Computed values

[GW (G₀W₀@PBEsol)] zinc-blende AlAs: calculated electronic band gap = 1.90 eV; vs experiment: band gap 2.15 eV (zincblende, 300 K, indirect, excitonic gap, photoluminescence)
[DFT (PBEsol)] BaSrBi [Imm2]: calculated electronic band gap = 0.00 eV
[HSE06@PBE] Al4SbAs3 [P-43m, cubic]: calculated electronic band gap = 1.34 eV
[DFT (PBEsol)] Al3Zn [Pm-3m], (111) surface, 11.6 Å film: calculated electronic band gap = 0.00 eV
[r2SCAN meta-GGA] tetragonal SrTiO3 [I4/mcm]: calculated electronic band gap = 2.31 eV; vs experiment: band gap 3.26 eV (perovskite, single crystal, 3 K, optical absorption)
[HSE06@PBE] HfCl4 [P2/c, monoclinic]: calculated electronic band gap = 5.45 eV
[rev-vdW-DF2] orthorhombic GeSe, nanosheet, 3-layer: calculated electronic band gap = 0.87 eV; vs experiment: GeSe (Pnma): band gap 1.26 eV (nanostructure, 4 layers, diffuse reflectance)
[HSE06@PBE] ZnS, (10-10) slab, film thickness ~10 Å: calculated electronic band gap = 3.35 eV
[r2SCAN+D3(BJ)] hexagonal GaS, nanosheet, 1L: calculated electronic band gap = 2.87 eV; vs experiment: GaS (2H hexagonal, P63/mmc): band gap 2.7 eV (few layers, 5 layers, spectroscopic imaging ellipsometry)
[HSE06 hybrid DFT] Hf3TiO8 [P-43m, cubic]: calculated electronic band gap = 5.09 eV
[HSE06@PBE] SnGe2Te3 [Cm, monoclinic], (010) surface plane, 8.6 Å slab: calculated electronic band gap = 1.01 eV
[HSE03] BaPbF2ClI [Pm, monoclinic]: calculated electronic band gap = 4.21 eV
[DFT-LDA] CaMg, (11-20) slab, ~7 Å slab cut parallel to {110} of the cubic parent structure, with Li occupying the outermost Ca sites: calculated electronic band gap = 0.00 eV
[HSE06@PBE] LiBiBr4 [C2/m, monoclinic], nanosheet, 1L: calculated electronic band gap = 3.34 eV
[HSE06 hybrid DFT] BeCl2 [P-3m1, trigonal]: calculated electronic band gap = 7.27 eV
[PBE+D3(BJ)] antifluorite K2O [Fm-3m, cubic]: calculated electronic band gap = 1.92 eV
[DFT (PBE)] InP [I-4m2, tetragonal]: calculated electronic band gap = 0.40 eV; vs experiment: InP (phase not stated): band gap 1.35 eV (direct, unstrained)
[non-SCC DFTB+LJ (tight binding)] w-BN [P63mc], (11-20) surface, 12.8 Å film: calculated electronic band gap = 4.28 eV; vs experiment: bulk BN (hexagonal, P63/mmc): band gap 5.8 eV (298 K)
[PBE+D3] PbSb2O6-type CaSb2O6 [P-31m, trigonal]: calculated electronic band gap = 2.26 eV; vs experiment: band gap 3.6 eV (layered structure)
[LAK] YGaAlN3 [Cm]: calculated electronic band gap = 2.99 eV
[DFT (PBE)] VWSi4 [Cmmm, orthorhombic], (010) surface plane, 7.8 Å slab: calculated electronic band gap = 0.00 eV
[HSE06 hybrid DFT] hexagonal Na3Bi [P6_3/mmc, hexagonal]: calculated electronic band gap = 0.24 eV; vs experiment: Na3Bi (monolayer (single triple layer), (001) oriented, P63/mmc): band gap 0.44 eV (monolayer, film, 5 K, scanning tunnelling spectroscopy)
[HSEsol] Cd2HgSeTe2 [P3m1]: calculated electronic band gap = 0.44 eV
[r2SCAN meta-GGA] In2Ga3As5 [Cm, monoclinic], (010) surface plane, 8.2 Å slab: calculated electronic band gap = 1.34 eV; vs experiment: Ga0.6In0.4As (alloy, F-43m): band gap 0.9 eV (polycrystal, direct, n-type, extrapolated to 0 K, optical absorption)
[DFT (PBE)] AgCuAs2Te2 [Pmn2_1, orthorhombic], (100) surface plane, 6.5 Å slab: calculated electronic band gap = 0.69 eV
[optB88-vdW] SnCd2F6 [I4/mmm, tetragonal]: calculated electronic band gap = 1.71 eV
[r2SCAN+rVV10] bcc Fe [Im-3m], (001) surface, 21.2 Å film: calculated electronic band gap = 0.00 eV; vs experiment: bulk Fe (Im-3m): band gap 0 eV (a metal, no gap)
[HSE06@PBE] hexagonal LaCl3: calculated electronic band gap = 6.60 eV; vs experiment: optical gap 6.53 eV (10 K, luminescence excitation spectrum)
[DFT (PBE)] SnGe2STe2 [Cm, monoclinic], (010) surface plane, 8.4 Å slab: calculated electronic band gap = 0.81 eV
[DFT (PBE)] beta-Si3N4 [P6_3/m, hexagonal]: calculated electronic band gap = 4.25 eV; vs experiment: Si3N4 (amorphous): band gap 5.0 eV (approximate value)
[DFT (PBEsol)] Al2NP [P3m1, trigonal], (11-20) surface plane, 3.5 Å slab: calculated electronic band gap = 2.60 eV
[HSE06@PBE] Ba2SrCl6 [P-62m, hexagonal]: calculated electronic band gap = 5.65 eV